A sheet of 3R-WS2 in R3m (2 layers) was studied in PBE+D3(BJ) (remark: doubtful), where its ionization potential equals 5.20 eV. Experimentally, WS2 (R3m) has an ionisation energy of 5.74 eV (film, 1 layer).

Ni4CoGd in Cmmm, No. 65 was studied in MACE-MPA-0 (machine-learned potential), where its transverse speed of sound in a polycrystal equals 2.741 km/s and its elastic Debye temperature equals 380.0 K.

Within PW91, the (11-20) surface plane of InAlCO in P3m1, No. 156 (8.7 Å film) is found to have an electron affinity of 4.69 eV.

The (111) surface plane of fcc tin (8.2 Å film) was studied in LDA (remark: doubtful: it includes the strain energy of another functional's geometry), where its surface energy equals 0.49 J/m². In experiments on Sn (I41/amd), the mean surface energy is 0.69 J/m².